Calculated properties

[PBEsol] 15R-SiC: low-frequency dielectric constant = 11 [experiment: static permittivity = 9.7 (15R, in the basal plane)]
[PBE] fluorite-type SiO2 (Fm-3m): relative energy E_rel (reference: P3121 structure) = 1262 meV/atom
[LDA] orthorhombic Co5NiSi3 (Amm2, orthorhombic): N(E) within ~0.2 eV of EF = 1.111 states/eV per atom, spin polarisation near the Fermi level = -36.12 %, maximum site-projected spin moment = 0.748 μ_B
[PBE] α-Si3N4 (P31c), -2.4% biaxial strain in the (10-10) plane (remark: doubtful): ΔE vs. the undeformed cell = 18.35 meV/atom
[LDA] tetragonal SmPd2Ga2 (I4/mmm, tetragonal), (110) biaxial strain, ε∥ = +2%, ε⊥ = 0: theoretical band-gap energy = 0.0 eV
[PBE] orthorhombic ordered In0.5Ga0.5Se0.25Te0.75 (Fmm2, orthorhombic), (100) in-plane biaxial strain of -3%: theoretical band-gap energy = 0.0 eV
[TPSS] cubic perovskite SrRuO3: E_f = -1.8 eV atom⁻¹
[rev-vdW-DF2] realgar (AsS) (P2_1/c, monoclinic): volume per atom = 24 Å³/atom [experiment: volume = 25.03 Å³/atom (293 K, diffraction)]
[r2SCAN] HfTi3Se6S2, sheet, on the lattice of HfSn3Se6S2: CBM effective mass = 0.41 m0
[PBE] Sr2HfSnO6 (I4/m): theoretical lowest direct band-gap energy E_dir = 4.609 eV
[PBE] Fe2CoPt (Amm2), +3% uniaxial strain along [001], other dimensions held: nearest-neighbor distance averaged over all atoms = 2.581 Å, shortest center-to-vertex distance in the Co coordination polyhedron = 2.531 Å, largest Co–ligand distance in the first coordination shell = 2.702 Å
[PBE] rhombohedral InAlZnO4 (R3m, rhombohedral), (0001) in-plane biaxial strain of +1%: ΔE vs. the undeformed cell = 1.871 meV/atom, average in-plane stress (σxx + σyy)/2 (tensile > 0) = 2.557 GPa
[r2SCAN] trigonal Zn4Ta2O9 (P-3c1, trigonal), (0001) in-plane biaxial strain of -0.5%: ε⊥ (normal to the (0001) plane) = 0.381 %
[LDA] tetragonal InSb (P4/nmm, tetragonal), cell parameters taken from InBi (remark: doubtful): N(E) within ~0.2 eV of EF = 0.345 states/eV per atom
[PBE+rVV10L] 2H-BaCoO3 (P6_3/mmc, hexagonal), (0001) in-plane biaxial strain of +1%: N(E) within ~0.2 eV of EF = 0.475 states/eV per atom, spin polarisation near the Fermi level = -96.28 %, maximum site-projected spin moment = 0.774 μ_B [experiment: BaCoO3 (P63/mmc): ordered moment = 0.53 μB (for Co, by neutron diffraction, on a powder)]
[MACE-MPA-0 (machine-learned potential)] Ba2RuSnO6 (P4/mmm): Hill shear modulus = 74.05 GPa, VRH Young's modulus = 189.2 GPa, C11 = 231.5 GPa, C12 = 99.17 GPa, C13 = 95.97 GPa, C33 = 231.5 GPa
[PBEsol] rhombohedral AlCu (R-3m, rhombohedral), ε_[0001] = +1.2%, uniaxial: average transverse strain = -0.314 %
[PBE+D3(BJ)] trigonal HfSTe (P3m1, trigonal) (remark: doubtful): intraband plasma frequency ωp (E ∥ c) = 0.657 eV, c-axis resistivity–mean free path product = 268.2 10⁻¹⁶ Ω m²
[PBE] Ti5C2N3 (R-3m), -1% biaxial strain in the (0001) plane: N(E) within ~0.2 eV of EF = 0.286 states/eV per atom
[PBE+D3(BJ)] InGaSeTe (R3m), +2.4% biaxial strain in the (0001) plane: ε⊥ (normal to the (0001) plane) = -1.757 %
[r2SCAN+rVV10] rhombohedral PbCdSSe (R3m, rhombohedral): volume per atom = 24 Å³/atom
[PBE] trigonal AuPdSn2 (P-31m, trigonal), P = 2 GPa (remark: doubtful): N(E) within ~0.4 eV of EF = 0.378 states/eV per atom
[LDA] trigonal GaAlNSb (P3m1, trigonal) (remark: doubtful): N(E) within ~0.2 eV of EF = 0.284 states/eV per atom, average band velocity magnitude at EF = 7.813 10⁵ m/s
[RPBE] tetragonal ordered Ba0.5Ca0.5FeO3 (P4/mmm, tetragonal), magnetic moments reversed on every other (001) plane (remark: doubtful: it includes the strain energy of another functional's geometry): energy relative to the ferromagnetically initialized state = 33.41 meV per Fe atom
[MACE-MPA-0 (machine-learned potential)] hexagonal KPb2AsF2 (P-6m2, hexagonal), P = 2 GPa: volume per atom = 24 Å³/atom
[LDA] trigonal ordered MoSe0.25Te1.75 (P3m1, trigonal): C13 = 14.15 GPa, C33 = 50.66 GPa, C44 = 20.80 GPa, ν (Hill average) = 0.206
[r2SCAN] tetragonal TiNbRu2 (P4/mmm, tetragonal), ε_[110] = -1.5%, uniaxial: lowest zone-center optical phonon frequency (negative if imaginary) = 138.3 cm-1
[PBEsol] monoclinic Ba2LaNbO6 (C2/m, monoclinic): density = 6.332 g cm⁻³, nearest-neighbor distance averaged over all atoms = 2.167 Å, a-axis length = 10.43 Å, cell parameter along the b axis = 6.037 Å, unit-cell parameter c = 6.130 Å, angle β between the conventional lattice vectors a and c = 125.0 deg
[PBEsol] monoclinic ZrSnO4 (C2, monoclinic), cell parameters taken from GeSnO4 (remark: doubtful): direction-averaged hole mass mh (harmonic mean) = 6.137 m0
[r2SCAN] tetragonal CuBiO2 (P4mm, tetragonal): volume per atom = 15 Å³/atom
[PET-OMat-S (machine-learned potential)] trigonal Hg6SeS2Te3 (P31m, trigonal) (remark: without LO-TO splitting): maximum zone-center phonon frequency (no LO-TO splitting) = 232 cm-1
[MACE-MPA-0 (machine-learned potential)] ZrSi4CGe4 (Imm2): lowest zone-center optical phonon frequency (negative if imaginary) = 32.98 cm-1